CaDyTiNbO4N2 (space group Pc) / MS2 / mass per unit volume 6.15 g/cm^3
GaS (space group R-3m) / r2SCANh / volume 22.6 Å³/atom; vs observed: GaS (P63/mmc): volume = 21.57 Å³/atom (diffraction)
Ga4Ge2As4H5BrCl4 (space group P3m1, trigonal) / an independent-particle absorption spectrum (r2SCAN, shifted to HSE06's gap) / computed optical absorption edge minus bandgap 0.23 eV / birefringence Δn at 589 nm 0.676 / 589 nm refractive index 2.62
AlY2LiB8(102) surface (space group Amm2, orthorhombic) / r2SCAN meta-GGA / γ_surf 2.03 J m⁻²